Calculated properties

[PBEsol] W3TaB4 [Amm2], +3% (100) biaxial strain, out-of-plane dimension fixed: calculated bandgap energy = 0.0 eV
[PBEsol] GeMg4O5 [I4/mmm]: optical constant n at 589 nm = 2.203, extinction coefficient at 589 nm = 0.480, optical constant n at 193 nm = 2.077, extinction coefficient at 193 nm = 1.053
[HSE06+BSE] GeClF3 [Cmc2_1], at a pressure of 4 GPa: ground-state direct-exciton binding energy = 2.182 eV, spectral position of the lowest-energy bright exciton = 5.295 eV, refractive index at 589 nm including excitonic effects = 1.631
[HSE06] YLuPt2In4 [Amm2]: DOS near EF (about ±0.2 eV) = 0.282 states/eV per atom
[PBEsol] InNbO4 [P2/c], (001)-plane biaxial strain: -1% (remark: doubtful): harmonic average of the effective mass of holes over crystal directions = 1.936 m0
[PBEsol] CuGeSiP3 [Cc]: formation enthalpy = -0.2 eV atom⁻¹
[PET-OMat-S (machine-learned potential)] FeCoB2 [Amm2], (100)-plane biaxial strain: +1%: volume = 8 Å^3/atom
[TPSS] β-PbO2 [P42/mnm] (remark: doubtful: it includes the strain energy of another functional's geometry): formation enthalpy = -0.8 eV atom⁻¹; vs experimental value: formation enthalpy -277.4 kJ/mol (tetragonal, 298 K)
[WC] TiRu2Ni [P4/mmm]: calculated bandgap energy = 0.0 eV
[MACE-MPA-0 (machine-learned potential)] CsCoS2 [R3m], lattice parameters set to CsIrS2 values: GH = 26.14 GPa, VRH Young's modulus = 63.34 GPa, elastic constant C11 = 71.94 GPa, elastic constant C12 = 20.38 GPa, elastic constant C13 = 11.77 GPa, elastic constant C33 = 99.13 GPa
[r²SCAN+rVV10] ordered SnTe0.125Se0.875 [Cm]: harmonic average of the effective mass of holes over crystal directions = 0.374 m0
[PBEsol] Ta3TiCr2Pt2 [I4mm]: formation enthalpy = -0.3 eV atom⁻¹
[mBEEF] Ti2HfVN4 [R3m], (0001)-plane biaxial strain: +1.5%: DOS near EF (about ±0.2 eV) = 0.496 states/eV per atom, E_strained − E_unstrained = 6.310 meV per atom, average of the two in-plane principal stresses (tension taken as positive) = 7.498 GPa
[SevenNet-0 (machine-learned potential)] RbPrO2 [R-3m]: volume = 20 Å^3/atom
[PBEsol+SOC] Ta2Pt9Ni [P4/mmm]: magnetic moment per atom = 0.1 μB per atom
[PET-OMat-S (machine-learned potential)] NbCrN [P4/nmm], -0.8% biaxial strain in the (100) plane: volume = 11 Å^3/atom; vs experimental value: unstrained NbCrN (P4/nmm): volume 11.36 Å³/atom (diffraction)
[r²SCAN] Ti4Co2AgIn4 [P2/m], (001)-plane biaxial strain: -2.4%: lattice parameter a = 7.063 Å, length of lattice vector b = 3.007 Å, c-axis lattice parameter = 8.860 Å, density = 7.756 g/cm³, average nearest-neighbor distance = 2.566 Å, minimum distance from Ti to its nearest neighbors = 2.410 Å
[MS-PBEl] NbSnPtS6 [P3m1], [1-100]–[11-20] shear strain: +2.25%: DOS near EF (about ±0.2 eV) = 0.254 states/eV per atom
[TM] Cu2Ni3Sn2 [C2/m]: DOS near EF (about ±0.2 eV) = 0.595 states/eV per atom
[r²SCAN] LaHfSbO6 [P312]: incompressibility = 141 GPa
[r²SCAN] RuCuF6 [P-31c]: magnetic moment per atom = 0.4 μB per atom
[r²SCAN] Ta3In2Te6 [R32] (remark: without LO-TO splitting): ω_max(Γ) = 203 cm^-1
[PBEsol] KIn6 [Pm-3m]: volume = 46 Å^3/atom
[r²SCAN] ZnGa2GeO6 [R3]: effective mass of electrons = 0.25 m0
[r²SCAN] ordered InAs0.875Sb0.125 [R3]: formation enthalpy = -0.2 eV atom⁻¹
[LDA] MnAl [P4/mmm], ε = -2.25% along [001], all other strain components zero: DOS near EF (about ±0.2 eV) = 0.713 states/eV per atom, avg. Fermi velocity vF = 3.892 10⁵ m/s, spin polarisation of the electronic states near the Fermi level = -35.19 %, maximum site-projected spin moment = 1.935 Bohr magnetons, E_strained − E_unstrained = 2.962 meV per atom, longitudinal stress in uniaxial tension (+) or compression (−) = -3.305 GPa; vs experimental value: unstrained MnAl (τ, P4/mmm): ordered moment 1.94 μB (for Mn)
[PBEsol] V2Mn3Al [Cmmm] (remark: doubtful): DOS near EF (about ±0.2 eV) = 0.610 states/eV per atom, spin polarisation of the electronic states near the Fermi level = -73.13 %, maximum site-projected spin moment = 1.013 Bohr magnetons
[PET-MAD-S 1.6+D3(BJ) (machine-learned potential)] C12H4I4O2S4 [P-1], at 4.5 GPa (remark: without LO-TO splitting): ω_max(Γ) = 3243 cm^-1
[HSE06] ordered Mg0.4Cd0.2Hg0.4Te [C222_1]: ΔE relative to the C222 configuration = -0.003 meV per atom
[r²SCAN] Pb2CdSnTe4 [R3m], at a pressure of 1 GPa: volume = 32 Å^3/atom
[AM05] Ta3Pd2 [I4/mmm], (100)-plane biaxial strain: +3%: volume = 17 Å^3/atom
[LDA] CaMgGe [P-62m], +2.4% uniaxial deformation along [0001]: volume = 22 Å^3/atom